Simulation summary

| Compound | Space group | System | Functional | Remark | Ionization potential [eV] | lab value |
|---|---|---|---|---|---|---|
| cuprite (dicopper oxide) | - | (111) facet, 9.8 Å film | DFT-PBEsol | - | 4.89 | ionisation energy 5.78 eV ((111) face, 90 K, 6 eV laser photoemission) |
| Sn2SiGe3 (11-20) surface | P3m1, #156 | 4.2 Å film, hydrogen-capped | DFT-PBEsol | - | 4.93 | - |
| RbBa2PCl2 (11-20) surface | P-6m2, #187 | 4.5 Å film | PBE0@PBE | - | 3.82 | - |
| MgCdSSe (11-20) surface | R3m, #160 | 6.2 Å film | DFT-HSE06 | - | 6.60 | - |
| Al2SeS | P-3m1, #164 | 2D slab, 3 layers | PBE+D3(BJ) | doubtful | 5.63 | - |
| Ga2AlB2P5 (11-20) surface | R3m, #160 | 7.2 Å film | DFT-HSE06 | - | 5.76 | - |
| CaMg2Sb2 | P-3m1 | (10-11) surface, 7.1 Å film | DFT-PBEsol | - | 4.90 | - |
| CaHfNP | R3m | (11-20) surface, 7.0 Å film | DFT (LDA) | - | 3.81 | - |
| SnCSi6 (11-20) surface | R3m, #160 | 3.8 Å film | DFT-PBE | - | 4.67 | - |
| SnGeSeTe (11-20) surface | R3m, #160 | 6.3 Å film | r2SCAN+rVV10 | - | 4.61 | - |
| PdSeS (100) surface | Pca21, #29 | 11.7 Å film | DFT-PBE | - | 5.08 | - |
| gamma-phosphorus(V) nitride (100) surface | - | 3.9 Å film | WC | - | 4.85 | - |
| PbCa2F6 (10-10) surface | P-3m1, #164 | 10.3 Å film | PBE0@PBE | - | 8.12 | - |
| MgZnO2 | C2/m | (010) surface, 7.5 Å film | RPBE | - | 4.19 | - |
| aluminum oxide chloride (AlOCl) | Pmmn, #59 | 2D slab, 2 layers | DFT (LDA) | - | 8.02 | - |
| MgZn2O3 (010) surface | Imm2, #44 | 19.6 Å film | PBE+D3 | - | 6.11 | - |
| In2Al3AsSb4 (11-20) surface | R3m, #160 | 8.9 Å film | PBE+D3(BJ) | - | 4.83 | - |
| Si3H | - | 2D slab, with Br for the outermost H | WC | - | 5.16 | - |
| W2Se3S | Cm, #8 | 2D slab, 2 layers | DFT-PBE | doubtful | 4.68 | - |
| MoSeTe | P-3m1, #164 | 2D slab, 1 layer | PBE0@PBE | doubtful | 6.01 | - |
| K2PtSi2 (11-20) surface | P-3m1, #164 | 8.6 Å film | DFT-HSE06 | - | 3.70 | - |
| hafnium dioxide (HfO2) | P42/nmc, #137 | (100) facet, 3.5 Å film | HSE06@PBE | - | 7.21 | - |
| TlAlBr4 | C2/m, #12 | 2D slab, 1 layer | rev-vdW-DF2 | - | 6.49 | - |
| RbAuO (110) surface | I4/mmm, #139 | 20.9 Å film | DFT-PBEsol | - | 3.29 | - |